First-principles data

Q: What does TPSS give for MoAl5 in P6322?
A: The volume is 15 Å³ per atom.
In the lab, it shows a volume of 15.43 Å³/atom (diffraction).